- gadolinium oxyselenide (#164): r2SCAN largest atomic moment 6.86 μB, magnetisation 0.00 T, lead of parallel spins over the best other order -5 meV per magnetic atom
- Cs12Ag2S5 (#44): PBE net magnetic moment 0.00 μB/atom
- RbTiCl3 (#187): r²SCAN+rVV10 net magnetic moment 0.00 μB/atom
- BiSb3Te6 (R3m): r²SCAN+rVV10 shear modulus 20 GPa, Young's modulus 49 GPa; vs experimental value: BiSb3Te6 (alloy, R-3m): shear modulus = 20 GPa (ultrasonic pulse-echo); Bi0.5Sb1.5Te3 (alloy, R-3m): Young's modulus = 48 GPa (polycrystal, ball milled, spark plasma sintered, grain size about 0.5 um, PEM)
- ZrNiBi (F-43m): PBE shear modulus 37 GPa, Young's modulus 99 GPa
- NaEu(CO3)2 (#148): r2SCAN (remark: the magnetic order is undecided) net magnetic moment 0.60 μB/atom
- NbGaSb (#129): r2SCAN formation energy -0.31 eV/atom
- CoFeS4 (#14): r2SCAN largest atomic moment 1.10 μB, magnetisation 0.14 T, size of the spin polarisation at Fermi level 100 %, lead of parallel spins over the best other order 19 meV per magnetic atom
- Cu3Fe4ThO12 (#204): r2SCAN largest atomic moment 3.55 μB, magnetisation 0.87 T, size of the spin polarisation at Fermi level 85 %
- NiMo2O6 (#60): HSE06 largest atomic moment 1.69 μB, magnetisation 0.00 T
- HgSnF6 (R-3): optB86b-vdW net magnetic moment 0.00 μB/atom
- Sr2ZnAs2 (#59): PBE calculated band gap 0.17 eV